Computed values

- InGaB2P4 in C2, no. 5, Amm2 configuration: HSE06 a-axis length 3.527 angstrom, lattice constant b 7.074 angstrom, unit-cell edge length c 10.70 angstrom, density ρ 4.107 g/cm³, average nearest-neighbor distance ⟨dNN⟩ 2.133 angstrom
- manganese iron germanide (MnFeGe) in Pmmn, no. 59, under 4 GPa: PBEsol+DMFT maximum dynamically screened moment of a d shell in the paramagnetic state 2.891 μB, largest instantaneous d-shell magnetic moment 3.203 μB
- FeRhNi2 intermetallic in P4/mmm, no. 123: PBEsol lowest ω_opt(Γ) (< 0 if imaginary) 171.5 cm⁻¹
- rhombohedral KNbO3 in R3m, no. 160, +0.75% [11-20]/[1-100] shear strain: HSE06+BSE lowest direct exciton binding energy 0.741 eV, energy of the first bright exciton 4.142 eV, refractive index at 589 nm including excitonic effects 2.327 [lab value: unstrained KNbO3 (Amm2): refractive index 2.21 (single crystal)]
- Cd5Al2 intermetallic in C2/c, no. 15: r2SCAN a-axis length 13.62 angstrom, lattice constant b 5.304 angstrom, unit-cell edge length c 8.013 angstrom, density ρ 7.071 g/cm³, average nearest-neighbor distance ⟨dNN⟩ 2.940 angstrom, interaxial angle β in the conventional cell 90.52 degrees
- TiNbGa2As2 in P4mm: PBEsol stiffness matrix element C33 221.7 GPa, stiffness matrix element C44 46.23 GPa, VRH Poisson's ratio 0.283, vL (polycrystal) 5.498 km/s, transverse acoustic velocity vT in polycrystalline form 3.024 km/s, elastic Debye temperature θD 394.2 K
- Ba2CuAsBi in Cmc2_1, no. 36: r2SCAN enthalpy of formation -0.90 eV atom⁻¹
- ZrTi3Pt4In2Sb2 in C2, no. 5: r2SCAN0 computed band gap 2.02 eV
- PbGe2Si5 in Pmm2, no. 25: PBE0 computed Eg^dir 1.365 eV
- VWFe4 in F-43m: PBEsol electronic density of states near the Fermi level (within about 0.2 eV) 1.399 states/eV per atom, spin polarisation near the Fermi level 18.93 %, Hill shear modulus 124.2 GPa, E_Hill 322.3 GPa, stiffness matrix element C11 416.0 GPa, stiffness matrix element C12 189.6 GPa
- VCo4Ga3 intermetallic in Cmcm, no. 63: PET-OMat-S (machine-learned potential) transverse acoustic velocity vT in polycrystalline form 2.754 km/s, elastic Debye temperature θD 401.6 K
- AuCu3Sn4 intermetallic in C2/m, no. 12, -0.8% isotropic strain within the (100) plane: r2SCAN longest Sn–neighbour distance in the first coordination sphere 2.802 angstrom, strain along the (100) plane normal 0.570 %
- Zr2VFe3 intermetallic in R-3m, no. 166, 120° magnetic order: WC (remark: doubtful: it includes the strain energy of another functional's geometry) ΔE vs. the FM-start solution 45.03 meV per Fe atom
- La6Co2Mn intermetallic in P-31m, no. 162: SevenNet-0 (machine-learned potential) (remark: without LO-TO splitting) highest Γ-point phonon frequency 138 cm⁻¹
- barium lead telluride (BaPb2Te3) in P-3m1, no. 164: HSE06 enthalpy of formation -0.97 eV atom⁻¹
- manganese nickel arsenide (MnNi2As) in P4/mmm, no. 123: PET-OMat-S (machine-learned potential) volume 12.1 A^3/atom
- alpha-MoB2 in P6/mmm, no. 191: MS-PBEl volume 8.8 A^3/atom [lab value: volume 8.27 Å³/atom (diffraction)]
- TiMoNi2Al4 intermetallic in Pmm2, no. 25: PBEsol enthalpy of formation -0.35 eV atom⁻¹
- calcium tin niobium oxide (Ca3SnNb2O9) in P-3m1, no. 164: r2SCAN electronic density of states near the Fermi level (within about 0.4 eV) 0.268 states/eV per atom
- ZrS in P4/nmm: HSE06 computed band gap 0.00 eV [lab value: ZrS (NaCl type, Fm-3m): band gap 0 eV (a metal, no gap)]
- CoAu7 intermetallic in Fm-3m, no. 225: EAM (force field) (remark: not the ground state; without LO-TO splitting) highest Γ-point phonon frequency 139 cm⁻¹
- La2Pd4Si4ON in P4/mmm, no. 123: r2SCAN enthalpy of formation -1.20 eV atom⁻¹
- Ge4Zn2O4Br3Cl in P1, no. 1, under 8 GPa: r2SCANh computed band gap 2.84 eV
- Ni3Au4 intermetallic in I4/mmm, no. 139, spin-paired calculation: PBEsol a-axis length 2.868 angstrom, unit-cell edge length c 24.07 angstrom, density ρ 16.17 g/cm³, average nearest-neighbor distance ⟨dNN⟩ 2.551 angstrom
- Cs2AlGaC4O12 in P-1, no. 2: HSE06 computed band gap 6.17 eV
- V10Ru intermetallic in C2/m, no. 12, -1% isotropic strain within the (001) plane: HSE06 electronic density of states near the Fermi level (within about 0.4 eV) 0.892 states/eV per atom, E_strained − E_unstrained 1.351 meV per atom, mean in-plane normal stress in the tension-positive convention -1.663 GPa
- wadsleyite (Mg2SiO4) in Imma, no. 74, +3.6% isotropic strain within the (001) plane: r2SCAN+rVV10 computed band gap 5.17 eV [lab value: unstrained Mg2SiO4 (forsterite, Pnma): band gap 7.8 eV]
- Ca3PtPd8 in R-3m: r2SCAN electronic density of states near the Fermi level (within about 0.4 eV) 0.571 states/eV per atom, Hill shear modulus 44.44 GPa, E_Hill 118.9 GPa, stiffness matrix element C11 183.6 GPa, stiffness matrix element C12 91.85 GPa, stiffness matrix element C13 84.20 GPa
- B2 MgLa: r2SCAN a-axis length 3.982 angstrom, density ρ 4.292 g/cm³, average nearest-neighbor distance ⟨dNN⟩ 3.449 angstrom [lab value: a = 3.965 Å (CsCl type, 298 K)]
- SO2Cl2 in Fdd2, no. 43, under 1 GPa: HSE06+D3 a-axis length 10.19 angstrom, lattice constant b 14.79 angstrom, unit-cell edge length c 5.387 angstrom, density ρ 2.209 g/cm³, average nearest-neighbor distance ⟨dNN⟩ 1.636 angstrom, shortest bond length from O to its first coordination sphere 1.408 angstrom
- InAl4As4Sb in I-4m2, no. 119: PET-OMat-S (machine-learned potential) compression modulus 59 GPa
- Zr2TaS5Te in Cm, +1% biaxial strain in the (001) plane: rVV10 computed band gap 0.00 eV